Calculated properties

Task: estimate the PBEsol result for HgZnSe2 (R3m) (under -1% of biaxial strain in the (0001) plane ({111} on the underlying cubic axes)).
Answer: lattice parameter along the a axis 4.108 Å and lattice parameter c 20.72 Å

Q: What does PBE give for Pd replacing Ru in Al3CoNiRu (P3m1, No. 156) (16.7% Pd)?
A: The lattice parameter along the a axis is 4.134 Å, the lattice parameter c is 5.072 Å, the average distance from the dopant site to its 8 nearest neighbors is 2.574 Å and the ΔV/V (per-atom volumes) is 0.563 %.

Task: estimate the LDA result for chalcopyrite CuGaSe2 (I-42d, No. 122).
Answer: lattice parameter along the a axis 5.528 Å and lattice parameter c 10.98 Å
Experimentally, it has a = 5.618 Å.

Q: What does r2SCAN give for antifluorite Li2S (Fm-3m)?
A: The lattice parameter along the a axis is 5.683 Å, the crystallographic density D_x is 1.662 g cm⁻³, the ⟨d_NN⟩ is 2.461 Å and the shortest nearest-neighbor distance is 2.461 Å.
Measurements on it find a = 5.719 Å (fluorite) and a density of 1.7 g/cm³.